Calculated properties

Compound	Symmetry	Case	experiment	Method	Remark	Result
Bi2S3	R-3m	on the lattice of Bi2Se3	unstrained Bi2S3 (orthorhombic, Pnma): band gap = 1.3 eV	GW (G0W0 from PBEsol)	-	computed VBM–CBM gap 1.16 eV
chalcopyrite MgGeP₂	-	at the lattice parameters of MgSiP₂	-	PBE	doubtful	orientationally averaged electronic relative permittivity εr,∞ 9.279; orientationally averaged refractive index in the long-wavelength limit 3.046
ScInAl₂N₄	#82	-	-	GW (G0W0 from PBE)	-	computed VBM–CBM gap 3.61 eV
3R-WS₂	-	under biaxial strain of -1.5% in the (0001) plane	unstrained WS2 (3R, R3m): optical gap = 2.07 eV	GW (G0W0 from PBE)	-	computed VBM–CBM gap 1.34 eV